DFT results

RbPb2PBr2 in P-6m2, Ge_P, 1 in 4; r²SCAN; lattice constant a: 4.268 Å; unit cell dimension c: 12.49 Å; average of the 6 shortest interatomic distances from the doping site: 2.999 Å; relative change in mean atomic volume: 0.626 %
InAs, slab cut parallel to the (110) plane, about 9 Å thick; PBE+D4; computed energy gap: 0.9 eV
Zn2Cd3In3 in P1; r²SCAN; electronic density of states near the Fermi level (within about 0.4 eV): 0.318 states/eV per atom
ordered Ga0.5Al1.5O3 in R3, neutral V_O (site 1 of 2), 40-atom cell; HSE; computed widest DOS gap near the Fermi level E_F: 5.200 eV; computed gap between the highest occupied and lowest unoccupied levels: 5.200 eV [lab value: Ga0.5Al1.5O3 (alloy, R-3c): band gap 7.88 eV (film, XPS energy-loss onset)]
ordered Cd0.4Zn0.6S0.8Te0.2(11-20) surface in R3m, 8.1 Å film; GGA-PBE; EA: 4.0 eV
Al6P3As2Sb in C2; GGA-PBE; average electron effective mass: 0.29 m_0
AlBN2, 2D sheet; MACE-MPA-0 (machine-learned potential) (remark: doubtful: the cell and its end members may not have kept one structure); ΔE_mix vs. isostructural 2D BN and 2D AlN: 214.3 meV atom⁻¹
NiAs-type RhBi(10-10) surface, 3.6 Å film; GGA-PBE; electronic density of states near the Fermi level (within about 0.2 eV): 1.500 states/eV per atom
CdSiN2(11-20) surface in R3m, 7.8 Å film; PET-MAD-S 1.6+D3(BJ) (machine-learned potential); surface energy σ: 0.7 J/m²
CsRbO2 in Imm2, neutral O interstitial, 32-atom cell; RPBE; computed widest DOS gap near the Fermi level E_F: 2.275 eV; computed gap between the highest occupied and lowest unoccupied levels: 2.275 eV
WGeSi, slab cut parallel to the (001) plane, about 12 Å thick ({110} on the underlying tetragonal axes), with Pt for the outermost Ge; r²SCAN; WF: 5.1 eV
Sr2PbO4-type Cd2SnO4(010) surface, 5.0 Å film; DFT-LDA (remark: doubtful: it includes the strain energy of another functional's geometry); surface energy σ: 1.1 J/m²